CoSeO4·H2O in C2/c by r²SCAN+U => density 3.80 g/cm³, energy above competing phases -27 meV/atom
CaCdCr4Te8 in F-43m by r²SCAN => largest atomic moment 3.23 μB, magnetisation 0.34 T, lead of parallel spins over the best other order 25 meV per magnetic atom
NbZr₂EuN₄ in R-3m, no. 166 by r²SCAN => volume 12.6 Å³ per atom
CsTlBaCl4 in I4/mmm by r²SCAN => energy of formation -2.17 eV per atom
TaHf₂LuO₈ in P1, no. 1, no spin by r²SCANh => theoretical least direct gap 5.11 eV, density 10.45 g/cm³
Fe₂BaO₂S₂ in C2/m, no. 12 by r²SCAN => energy of formation -1.59 eV per atom
Rh₁₂Te₅ in I4/m, no. 87 by r²SCAN => density 11.16 g/cm³, cohesive energy 4.63 eV/atom, states at Fermi level 0.86 per eV per atom
GaZnNd₂ in Fm-3m, no. 225 by r²SCAN => density 7.02 g/cm³, states at Fermi level 0.811 per eV per atom
SrPd3Ge2 in Imma by r²SCAN => volume 18.7 Å³ per atom
SnCuY₂Sb₄ in I-42m, no. 121 by r²SCAN => net moment 0.00 μB per atom
hafnium tungstate in P-3m1, no. 164 by GGA-PBE => net moment 0.00 μB per atom
BaMn3O4 in Pmn21 by r²SCAN+U => largest atomic moment 3.98 μB, magnetisation 0.47 T, lead of parallel spins over the best other order -104 meV per magnetic atom
Ni₃Rb₂As₄ in Fmmm, no. 69 by r²SCAN+rVV10 => density 4.22 g/cm³, cohesive energy 3.22 eV/atom, states at Fermi level 0.47 per eV per atom
Y₂CaC in P-3m1, no. 164 by r²SCAN => density 3.50 g/cm³, energy above competing phases 28 meV/atom, cohesive energy 4.77 eV/atom, states at Fermi level 0.49 per eV per atom
HfNaI₅ in Pnna, no. 52 by r²SCAN => energy of formation -1.15 eV per atom
U4Ru7As6 in Im-3m by GGA-PBE => volume 17.1 Å³ per atom [observed: volume 16.85 Å³/atom (diffraction)]